Calculations on CdZnGa4O8 [F-43m] (-1.2% biaxial strain in the (110) plane) with LDA (remark: doubtful) yield a hole effective mass mh* harmonically averaged over directions of 1.866 m₀.
Calculations on PbAl2SnO6 [#121] with r2SCAN (remark: doubtful) yield a hole effective mass mh* harmonically averaged over directions of 0.804 m₀.
With r2SCAN, we obtain for InGa3Al2N6 [Cm] (+2% uniaxial strain along [010], other dimensions held) a hole effective mass mh* harmonically averaged over directions of 0.533 m₀, an energy difference ΔE with respect to the unstrained lattice of 4.827 meV/atom and an applied uniaxial stress (σ > 0 for tension) of 6.508 GPa.
Calculations on half-Heusler TiCoSb [F-43m] (at 2 GPa) with r2SCAN+rVV10 yield a hole effective mass mh* harmonically averaged over directions of 0.711 m₀. In experiments on TiCoSb (half-Heusler C1b, F-43m) at ambient pressure, the hole mass is 1.9 m_e (single crystal, heavy holes, ARPES).